DFT results

Q: What does WC give for a neutral vacant N site (Va_N) (site 4 of 4) in GeSi2N4 in Cc (supercell of 28 atoms)?
A: The net spin moment of the cell is 1 μB and the largest spin moment on one atom is 0.199 μB.

Task: estimate the DFT (r2SCAN) result for a neutral vacant Si site (Va_Si) (site 8 of 9) in ordered Sn0.1Si0.9 in Cm (supercell of 30 atoms) (remark: doubtful: the moment doesn't fit the electron count, so bands are partly filled on this k-mesh).
Answer: calculated gap between filled and empty levels 0.000 eV

Task: estimate the DFT-PBE result for CoNiAl2 in P4/mmm.
Answer: density of states within about 0.2 eV of the Fermi level 0.464 states/eV per atom, mean Fermi velocity 4.896 10⁵ m/s, spin polarisation near the Fermi level 22.40 % and largest spin moment on one atom 0.543 μB

Q: What does DFT-PBEsol give for a neutral vacant La site (Va_La) in LaTeCl in Pnma (24-atom cell, chemical potentials of the pure elements)?
A: The defect formation energy is 6.80 eV.

Task: estimate the MACE-MPA-0 (machine-learned potential) result for Hf replacing Mo (Hf_Mo) in TaWMo2 in Fm-3m (substitution level 1/16).
Answer: substitution energy 0.60 eV

Task: estimate the PBEsol+D3 result for the (100) surface of Mg2SnO4 in Pbam (10.4 Å film).
Answer: electron affinity 4.81 eV

Q: What does hybrid DFT (HSE06) give for YAl2InN4 in Cmmm (remark: doubtful: it includes the strain energy of another functional's geometry)?
A: The energy of mixing from YAl3N4 and YIn3N4 in the Cmmm structure is 209.1 meV/atom.

Task: estimate the hybrid DFT (HSE06) result for the MgZn2Se3(11-20) surface in P3m1 (8.1-Å-thick slab).
Answer: electron affinity 3.29 eV

Q: What does DFT-PBE give for the AlV(11-20) surface in P-6m2 (6.8-Å-thick slab) (remark: doubtful: it includes the strain energy of another functional's geometry)?
A: The surface energy is 1.95 J/m².

Task: estimate the Stillinger-Weber (force field) result for Hg2Zn3S4Se in Imm2.
Answer: volume 22.4 Å³ per atom

Q: What does DFT-PBE give for a slab model of the (100) surface of Mn2As (~7 Å thick, outermost Mn replaced by Fe)?
A: The net moment is 1.67 μB per atom.

Task: estimate the DFT-PBE result for a neutral vacant C site (Va_C) (site 3 of 3) in Si4GeC3 in Cm (supercell of 32 atoms).
Answer: density of states within about 0.4 eV of the Fermi level 0.107 states/eV per atom

Q: What does SevenNet-l3i5 (machine-learned potential) give for the ordered W0.6Mo0.4(010) surface in Fmmm (4.5-Å-thick slab)?
A: The surface energy is 2.90 J/m².

Q: What does HSE06@PBE give for the 2H-Si0.5Ge0.5(10-10) surface (film thickness: 16.9 Å, termination: H)?
A: The calculated band gap is 1.26 eV.
Experimentally, Si0.5Ge0.5 (alloy, amorphous) has an optical gap of 1.43 eV (film, hydrogenated a-Si,Ge:H, about 50 at.% Ge, magnetron sputtered, Tauc plot).

Q: What does PBE+D3(BJ) give for a two-dimensional structure of ordered InSe0.5S0.5 in Cm (1L nanosheet)?
A: The mean electron mass is 0.22 electron masses.

Q: What does DFT (LDA) give for the ordered NiGe0.5Si0.5(100) surface in P21 (13.8-Å-thick slab) (remark: doubtful: it includes the strain energy of another functional's geometry)?
A: The surface energy is 0.88 J/m².

Q: What does DFT-PBEsol give for SnSiO4 in P-421m (remark: doubtful: it includes the strain energy of another functional's geometry)?
A: The energy of formation is -2.19 eV per atom.

Q: What does PBE+D3(BJ) give for a two-dimensional structure of 3R-MoS2 in R3m (thickness of 4 layers) (remark: doubtful)?
A: The ionization potential is 5.32 eV.
In experiments on MoS2 (2H monolayer, P63/mmc), the ionisation energy is 6.02 eV (monolayer, UPS).

Task: estimate the DFT-PBEsol result for a neutral Al vacancy in ScBi2AlO6 in R3 (40-atom cell, from the pure elements).
Answer: defect formation energy 10.58 eV

Q: What does DFT-PBEsol give for Li substituting for Na in Na2Ta4O11 in R-3c (1 in 4)?
A: The substitution energy is 0.02 eV.

Task: estimate the r²SCAN+D3(BJ) result for InS in P63/mmc.
Answer: lattice constant a 3.870 Å, lattice constant c 16.32 Å, density 4.610 g/cm³, mean distance to the nearest neighbour 2.520 Å and mean spacing of the layers 8.158 Å
In experiments on InS (orthorhombic, Pnnm), the density is 5.2 g/cm³ (298 K).

Task: estimate the DFT (LDA) result for the Si2CGe(11-20) surface in R3m (5.1-Å-thick slab).
Answer: work function 4.96 eV

Q: What does DFT-PBE give for Mn substituting for Ni in B2 NiGa in Pm-3m (1 in 16)?
A: The substitution energy is 0.66 eV.

Task: estimate the DFT-PBEsol result for a neutral Ca vacancy in C15 CaPt2 in Fd-3m (24-atom cell, Ca-rich) (remark: doubtful: it includes the strain energy of another functional's geometry).
Answer: defect formation energy 2.93 eV